Simulation summary

| Compound | Space group | Case | Method | Remark | Result | experiment |
|---|---|---|---|---|---|---|
| orthorhombic PtCoNiSi6 | Imm2 | - | PBEsol | - | calculated energy band gap 0.00 eV | - |
| TiMoSi4 | F222 | +1.5% uniaxial strain along [001] | PBE | - | volume 13.9 A^3/atom | - |
| BaSi$_{2}$ (barium disilicide) | P6/mmm | at 1 GPa | PBEsol | without LO-TO splitting | ω$_{max}$(Γ) 449 1/cm | BaSi2 (orthorhombic, Pnma): highest zone-centre phonon = 486 cm⁻¹ (film, Raman microscopy) |
| ordered InGa$_{0.5}$Al$_{0.5}$Se$_{3}$ | P$\bar{6}$m2 | - | MACE-MPA-0 (machine-learned potential) | - | elastic stiffness c44 22.46 GPa; Poisson's ratio (Hill) 0.391; longitudinal wave speed c$_{L}$ in a polycrystal 3.793 km s⁻¹; speed of sound (shear waves, polycrystal) 1.606 km s⁻¹; Debye temperature from elastic constants 184.3 K | - |
| half-Heusler YNiBi | F$\bar{4}$3m | - | BLYP | - | Poisson's ratio (Hill) 0.270; longitudinal wave speed c$_{L}$ in a polycrystal 4.030 km s⁻¹; speed of sound (shear waves, polycrystal) 2.262 km s⁻¹; Debye temperature from elastic constants 261.1 K | - |
| CrMoCN | P3m1 | - | PBEsol | - | net spin moment 0.18 Bohr magnetons per atom | - |
| Zr$_{3}$Nb$_{3}$CN$_{5}$ | Cm | - | PBE | - | density of states within about 0.4 eV of the Fermi energy 0.355 states/eV per atom | - |
| PdNiGe$_{2}$ | P2$_{1}$/c | -1.5% biaxial strain in the (001) plane | PBE | - | largest Ni–ligand distance in the first coordination shell 2.963 angstrom; strain perpendicular to the (001) plane 1.833 % | - |
| HfZr$_{2}$GeO$_{8}$ | R$\bar{3}$m | - | PBEsol | - | volume 10.4 A^3/atom | - |
| In (indium) | I4/mmm | - | r2SCAN | - | mass density 7.155 g/cm^3; average nearest-neighbour interatomic distance 3.266 angstrom; unit-cell edge length a 3.892 angstrom; c-axis length 3.518 angstrom; mean bond length between the In site and its 14 nearest neighbours 3.481 angstrom | density = 7.29 g/cm³ (tetragonal, calculated from X-ray cell), a = 3.252, c = 4.946 Å (tetragonal, 299 K) |
| KAlZr$_{2}$O$_{6}$ | Amm2 | - | PBEsol | - | effective mass of electrons 0.63 m₀ | - |
| NiPtO$_{4}$ | - | 2D sheet | PBEsol | - | ionization potential 7.28 eV | - |